BaV2H6 (Fd-3m, No. 227) was studied in r²SCAN, where its largest altermagnetic splitting equals 0.70 eV, its mean altermagnetic splitting equals 0.137 eV and its lead of the best altermagnetic order over the best other equals 0.0 meV per magnetic atom.
Within GGA-PBE, epsilon-titanium dihydride (I4/mmm, No. 139) is found to have a volume of 7.2 Å³/atom. As measured, it has a volume of 7.25 Å³/atom (diffraction).
Cs2HgSnPo4 (C222, No. 21) was studied in r2SCAN+rVV10, where its net magnetic moment equals 0.00 μB/atom.
Within GGA-PBE, silicon carbide (SiC) (Pbca, No. 61) is found to have a formation energy of -0.12 eV/atom. Measurements on SiC (3C, F-43m) find a formation enthalpy of -62.7 kJ/mol (298 K).
palladium dichloride (PdCl2) (P42/m, No. 84) was studied in HSE, where its computed least direct gap equals 2.38 eV.
Within the Hubbard-I limit (on PBEsol, with multiplets scaled to measurement), Eu2Ge2O7 (C2/m, No. 12) is found to have a charge-transfer energy from the filled bands to the 4f shell of 3.49 eV and a valence of the lanthanide in the Hubbard-I limit of 3.
Within GGA-PBEsol, CaPbLu2O5 (Cmcm) is found to have a density of 8.81 g/cm³.
Within r²SCAN, cubic perovskite RbUO3 is found to have a bulk modulus of 145 GPa.
L21 Co2HfAl was studied in r²SCAN, where its volume equals 13.7 Å³/atom.
calcium zinc oxysulfide (CaZnOS) (P63mc, No. 186) was studied in r2SCAN+rVV10, where its formation energy equals -2.12 eV/atom.
Within r2SCAN+rVV10, CaPd2As2 (I4/mmm, No. 139) is found to have a formation energy of -0.80 eV/atom.
K2LuReH6 (Fm-3m, No. 225) was studied in r2SCAN+rVV10, where its volume equals 12.2 Å³/atom.